InBr in Cmcm by r2SCAN+U => volume 33 A^3/atom [measured: volume = 32.67 Å³/atom (diffraction)]
Mg2CoH5 in I4/mmm by r2SCAN => volume 8 A^3/atom